Calculated properties

| compound | symmetry | case | method | remark | volume per atom [Å³ per atom] | experimental value |
|---|---|---|---|---|---|---|
| ordered PtS1.6Se0.4 | P-3m1, No. 164 | at 0.5 gigapascals | HSE06+D3 | - | 18.7 | - |
| Ni2AgAl4 | I4mm, No. 107 | - | PET-OMat-S (machine-learned potential) | - | 14.1 | - |
| Rh8Co | I4/mmm, No. 139 | at 8 gigapascals | PET-OMat-S (machine-learned potential) | - | 13.3 | - |
| delta-AuSn | - | - | WC | - | 22.7 | volume 22.35 Å³/atom (diffraction) |
| Heusler VCo2Ga | - | - | DFT (LDA) | - | 11.2 | volume 12.08 Å³/atom (diffraction) |
| Pb3Ge2Sn | I-4m2, No. 119 | under biaxial strain of -0.75% in the (001) plane | PET-MAD-S 1.6 (machine-learned potential) | - | 33.7 | - |
| InGa3B3As7 | R3m, No. 160 | - | DFT-PBEsol | - | 19.3 | - |
| MoMnIrGe | F-43m, No. 216 | uniaxial strain ∥ [001]: -2% | DFT (LDA) | - | 13.3 | - |
| BaCaSnO4 | Cmc2_1, No. 36 | - | DFT-PBEsol | - | 15.0 | - |
| RuIr3O8 | Immm, No. 71 | - | DFT-PBEsol | - | 10.5 | - |
| BaAu4Sb2 | R-3m | - | DFT-r2SCAN | - | 24.7 | - |
| Pt3RuNi4 | Pmm2, No. 25 | - | DFT-r2SCAN | doubtful | 12.9 | - |